First-principles data

AlBAs2 (P3m1) by PBEsol => theoretical band gap 0.00 eV
ZnTiIr₂ intermetallic (Fm3̄m, cubic), -1.6% biaxial strain in the (111) plane by PBE => theoretical band gap 0.00 eV
lead monoselenide (PbSe) (Cmcm, orthorhombic) by LDA (VWN) => theoretical band gap 0.63 eV [expt.: PbSe (NaCl type, Fm-3m): band gap = 0.26 eV (at L)]
FeCoNi intermetallic (P3m1, trigonal), +1.5% uniaxial strain along [0001] by r2SCAN => theoretical band gap 0.00 eV
ordered WS₀.₇₅Se₁.₂₅ (P3m1, trigonal), +2% biaxial strain in the (0001) plane by revTPSS => theoretical band gap 0.32 eV
tin difluoride (SnF₂) (P4₁2₁2, tetragonal), +2% biaxial strain in the (110) plane, other dimensions held by PBEsol0 => theoretical band gap 4.88 eV
ordered NbAs₀.₅P₀.₅ (Pc, monoclinic), -2.25% biaxial strain in the (001) plane, other dimensions held by PBE => theoretical band gap 0.00 eV
yttrium scandium aluminum nitride Y₂Sc₃AlN₆ (P3m1, trigonal), +0.5% biaxial strain in the (0001) plane by LDA => theoretical band gap 0.00 eV
H₂HfTeO₆ (R3̄, rhombohedral) by GW (G0W0@PBEsol) => theoretical band gap 4.26 eV
WMo₃SeTe₇ (P3m1, trigonal), -0.75% biaxial strain in the (0001) plane by r2SCAN+rVV10 => theoretical band gap 0.68 eV
Mg4SnZnO6 (P2/m) by PBE+D3(BJ) => theoretical band gap 0.94 eV
rubidium gallium oxide Rb₃GaO₃ (C2/m, monoclinic) by HSE06@PBE => theoretical band gap 4.26 eV
Cd₂OFCl (Cmme, orthorhombic) by HSE06@PBE => theoretical band gap 2.35 eV
HfPtS4 (P2/m) by HSE06 => theoretical band gap 1.42 eV
calcium lanthanum sulphide (CaLa₂S₄) (I4̄2d, tetragonal), +2% biaxial strain in the (001) plane, other dimensions held by HSE06@PBE => theoretical band gap 3.26 eV [expt.: unstrained CaLa2S4 (Th3P4 type, I-43d): band gap = 2.7 eV (powder)]
molybdenum chromium silicide MoCr₂Si₆ (C222, orthorhombic), +1% biaxial strain in the (010) plane, other dimensions held by PBE => theoretical band gap 0.25 eV
Al5P3As2 (I-4m2), -0.75% biaxial strain in the (110) plane by r2SCAN => theoretical band gap 1.72 eV
PtNi₄ intermetallic (C2/m, monoclinic), no spin by PBEsol => theoretical band gap 0.00 eV
indium sesquioxide (In₂O₃) (Ia3̄, cubic), on the lattice of Gd2O3 by r2SCAN => theoretical band gap 0.84 eV [expt.: unstrained In2O3 (Ia-3): band gap = 2.62 eV (single crystal, indirect forbidden transition, optical absorption)]
rock salt potassium fluoride, at 2.5 GPa by GW (G0W0@PBE) => theoretical band gap 10.19 eV [expt.: KF (rock-salt, Fm-3m) at ambient pressure: band gap = 11.0 eV (approximate)]
zinc blende gallium mononitride (F4̄3m, cubic), +3% uniaxial strain along [111], other dimensions held by GW (G0W0@PBE) => theoretical band gap 2.23 eV [expt.: unstrained GaN (zincblende, F-43m): band gap = 3.23 eV (direct, modulated photoreflectance)]
WMoSe4 (P-3m1) by HSE06@PBE => theoretical band gap 1.33 eV [expt.: Mo0.5W0.5Se2 (monolayer, P63/mmc): optical gap = 1.57 eV (monolayer, 300 K, photoluminescence)]
barium strontium zirconium oxide Ba₃SrZr₂O₈ (Amm2, orthorhombic) by r2SCAN => theoretical band gap 3.66 eV
HfSnS₃Se (P3m1, trigonal), -1.2% uniaxial strain along [1-100] by PBE => theoretical band gap 0.38 eV
cubic barium zirconium oxide (Pm3̄m, cubic), -1.2% uniaxial strain along [001] by PBEsol => theoretical band gap 3.07 eV [expt.: unstrained BaZrO3 (cubic perovskite, Pm-3m): band gap = 4.8 eV (powder, UV-visible spectroscopy)]
BiI (Pm-3m) by LDA => theoretical band gap 0.00 eV [expt.: BiI (C2/m): band gap = 0.17 eV (roughly, a direct gap, at 80 K, by angle-resolved photoemission, on a single crystal)]
PbGeS₂Se₂, free-standing 2D crystal by LDA => theoretical band gap 0.00 eV
Au4PbBi (F-43m), +0.8% biaxial strain in the (001) plane by PBEsol => theoretical band gap 0.00 eV
ordered Sn₀.₅Ge₀.₁Si₀.₄ (Imm2, orthorhombic), -1% biaxial strain in the (001) plane by HSE06@PBE => theoretical band gap 0.84 eV
sodium lithium cadmium bromide Na₃Li₃CdBr₈ (C2/m, monoclinic), +0.75% biaxial strain in the (100) plane by PBEsol => theoretical band gap 3.27 eV
C15 NbCr₂, +1.2% biaxial strain in the (001) plane by PBEsol => theoretical band gap 0.00 eV
rock salt titanium(III) nitride (Fm3̄m, cubic), at 10 GPa by SCAN => theoretical band gap 0.00 eV [expt.: TiN (rock-salt (B1), Fm-3m) at ambient pressure: band gap = 0 eV (a metal, no gap)]